According to PBEsol+SOC, Ti3WO8 (Immm) has a computed band gap of 0.0 eV.
At the HISS level, Zr3ON (R-3) shows a computed band gap of 0.0 eV.
At the r2SCAN+SOC level, ZrTaTi2Si4 (Pm) shows a computed band gap of 0.0 eV.
At the SOGGA11 level, Y2ScPt6Pd3 (C2/m) (+0.75% (010) biaxial strain) shows a computed band gap of 0.0 eV.
According to HSE06, Ga3AlB3N7 (R3m) has a computed band gap of 4.0 eV.
According to GW (G0W0@PBE), Sr2TlInBrCl5 (P1) has a computed band gap of 5.6 eV.
According to HSE06, MnS2 (R-3m) (remark: doubtful) has a computed band gap of 0.3 eV. In experiments on MnS2 (Pa-3), the band gap is 2.0 eV (approximate value quoted from Zhou et al.).
At the HSE06 level, ordered RbKSe0.5S0.5 (Pmn2_1) ((010)-plane biaxial strain: +1%, cell clamped out of plane) shows a computed band gap of 3.0 eV.
According to BLYP, rhombohedral NiF3 (R-3c) has a computed band gap of 0.0 eV.
At the HSE06 level, HfZrAl2 (Amm2) shows a computed band gap of 0.0 eV.
According to HSEsol+SOC, ordered In0.75Ga0.25P (Pm) has a computed band gap of 1.3 eV. In the lab, In0.75Ga0.25P (P63mc) shows a band gap of 1.6 eV (nanostructure, 10 K, photoluminescence assigned to band-to-band emission).
At the DSH level, barium indate (P2_1/c) shows a computed band gap of 5.2 eV. When Ba2In2O5 (Ima2) is measured, the optical gap is 2.94 eV (at an unstated temperature, by diffuse reflectance spectroscopy, on a polycrystal).
At the PBEsol level, Zn8SeTe7 (P-42m) shows a computed band gap of 1.2 eV.
At the HSE06 level, magnesium sulphate (I-4) (-0.5% strain applied along the [001] axis) shows a computed band gap of 7.4 eV.
At the r2SCAN level, SnPb3S3Se (R3m) shows a computed band gap of 0.4 eV.
At the optB88-vdW level, MgYCu2 (P6_3/mmc) shows a computed band gap of 0.0 eV.
At the HSE06 level, Nb3Ru (Fm-3m) (external pressure of 10 GPa) shows a computed band gap of 0.0 eV.
At the HISS level, GaIn4P2As3 (Imm2) (+3% biaxial strain in the (001) plane) shows a computed band gap of 1.0 eV.
According to PBEsol, YAuSi (P63mc) has a computed band gap of 0.0 eV.
At the BEEF-vdW level, SrLaPt2Zn2 (P-3m1) shows a computed band gap of 0.0 eV.
At the r2SCAN+D3(BJ) level, Y2GeBrCl (C2/m) shows a computed band gap of 0.3 eV.
According to HSE06, PdCu4 (I4/m) has a computed band gap of 0.0 eV.
At the HSE06 level, KCl3 (R-3m) shows a computed band gap of 4.0 eV.
At the HSE06 level, NaAu2AlF6 (R-3) shows a computed band gap of 2.5 eV.
At the HSEsol+SOC level, V2W3C5 (Amm2) shows a computed band gap of 0.0 eV.
At the HSE06+D3 level, montroydite (HgO) (Pnma) (-2% biaxial strain in the (001) plane) shows a computed band gap of 2.6 eV. Measurements on unstrained HgO (Pnma) find a band gap of 2.2 eV (at an unstated temperature).
According to HSE06, Ba2HfO4 (Pbam) has a computed band gap of 4.4 eV.
At the PBEsol+DMFT level, Co4Al3Ge (P4/mmm) ((001)-plane biaxial strain: -3%, cell clamped out of plane) shows a computed band gap of 0.0 eV.
At the BEEF-vdW level, TiFe2Si (Fm-3m) shows a computed band gap of 0.4 eV. Experiment gives TiFe2Si (full Heusler L2_1, Fm-3m) a band gap of 0.4 eV (film, 300 K, optical absorption).
At the AM05 level, VWAl (I4mm) shows a computed band gap of 0.0 eV.
At the HSE06 level, Au2AsPS8 (C2) shows a computed band gap of 1.6 eV.
According to HSE06+D3(BJ), Hf2ZrS2Se4 (C2/m) has a computed band gap of 1.2 eV.